ordered Hf₀.₅Zr₀.₅O₂ (P4̄m2), -1% uniaxial strain along [001] | PBEsol | calculated smallest direct gap: 4.208 eV
ordered Ge₀.₁₂₅Si₀.₈₇₅ (P4̄m2) | LDA | calculated smallest direct gap: 0.563 eV
HfS₆SnSr₂ (C2/m), at 1.5 GPa | HSE06@PBE (remark: doubtful: the step to a band edge, which was taken from another method's bands, may not hold here) | calculated smallest direct gap: 0.920 eV
Bi₄SSe₃Te₂, two-dimensional structure | PBE0@PBE | calculated smallest direct gap: 2.186 eV
ordered LiCl₀.₅Br₀.₅ (P3m1), +2% biaxial strain in the (0001) plane, other dimensions held | PBEsol | calculated smallest direct gap: 4.981 eV
AsMgNa (P4/nmm), +1.5% uniaxial strain along [001], other dimensions held | HSE06@PBE | calculated smallest direct gap: 1.554 eV
beta-quartz GeO₂ | LDA | calculated smallest direct gap: 3.368 eV [lab value: GeO2 (rutile, P42/mnm): band gap 4.68 eV]
LaNbO₆Pb₂ (Pmm2), -2% uniaxial strain along [001] | PBE0@PBE | calculated smallest direct gap: 3.841 eV
CsRbMg2Cl6 (P-6m2), -3% biaxial strain in the (0001) plane | PBE0@PBE | calculated smallest direct gap: 7.228 eV
Ag₂F₅LiNa₂ (Imm2), at 6 GPa | PBE | calculated smallest direct gap: 1.403 eV
AgInSSe (I2₁2₁2₁) | PBE0@PBE | calculated smallest direct gap: 1.844 eV
MgZnHf2O6 (R3), -2.4% biaxial strain in the (0001) plane, other dimensions held | r2SCAN | calculated smallest direct gap: 5.311 eV
Sn2OF2 (C2/m) | HSE06 | calculated smallest direct gap: 3.460 eV
AlGaInN₃ (Cm), -1.2% uniaxial strain along [100] | LDA | calculated smallest direct gap: 1.314 eV
α-OSn (P4/nmm), +1% biaxial strain in the (001) plane | LDA | calculated smallest direct gap: 1.928 eV [lab value: unstrained OSn (P4/nmm): smallest direct gap 2.27 eV]
ordered Sn₀.₅Si₀.₅O₂ (F4̄3m), on the lattice of TiSiO4 | HSE06+D3(BJ) | calculated smallest direct gap: 5.631 eV
ordered Sc₀.₇₅In₀.₂₅N (P2₁/m), -1.5% uniaxial strain along [100] | LDA | calculated smallest direct gap: 0.754 eV
ordered GaSe₀.₇₅S₀.₂₅ (P3m1) | HSE06 | calculated smallest direct gap: 1.791 eV
NbReS₄, two-dimensional structure | r2SCAN | calculated smallest direct gap: 1.645 eV
fluorite-type MgF2 (Fm-3m) | GW (G₀W₀@PBE) | calculated smallest direct gap: 11.16 eV [lab value: MgF2 (P42/mnm): band gap 12.0 eV]
ordered W₀.₇₅Mo₀.₂₅S₂ (P6̄m2) | PBE0@PBE | calculated smallest direct gap: 2.734 eV [lab value: W0.75Mo0.25S2 (alloy, P63/mmc): optical gap 1.9 eV (1 layer, reflectance contrast at room temperature)]
spinel N₄Zr₃ | HSE06@PBE | calculated smallest direct gap: 1.951 eV [lab value: N4Zr3 (cubic (c-N4Zr3), I-43d): band gap 1.6 eV]
AlCsHf₂OS₅ (Amm2) | RPBE | calculated smallest direct gap: 1.461 eV
Cl₄Cs₆O (R3̄c) | LAK | calculated smallest direct gap: 2.002 eV
Se₄SnTi (P3m1), +1.5% uniaxial strain along [0001] | B3PW91 (remark: doubtful: the step to a band edge, which was taken from another method's bands, may not hold here) | calculated smallest direct gap: 1.189 eV
cubic InP (F4̄3m) | HSE06+D3(BJ) | calculated smallest direct gap: 1.489 eV [lab value: band gap 1.35 eV (300 K)]
Ge2SSe, sheet, +1.5% biaxial strain in its plane | HSE06 | calculated smallest direct gap: 1.649 eV
ordered Cd₀.₅Zn₀.₅S (P6₃mc), -1% biaxial strain in the (10-10) plane | PBEsol | calculated smallest direct gap: 1.292 eV
ordered Ge₀.₅Si₀.₅O₂ (P3̄m1), at 2 GPa | HSE06@PBE | calculated smallest direct gap: 5.420 eV
PtS₄Sn (P2/m) | TASK | calculated smallest direct gap: 1.512 eV
AsGa₃P₂ (Imm2) | r2SCAN+D3(BJ)-ATM | calculated smallest direct gap: 1.930 eV
LiO₃P (R3m) | rev-vdW-DF2 | calculated smallest direct gap: 3.288 eV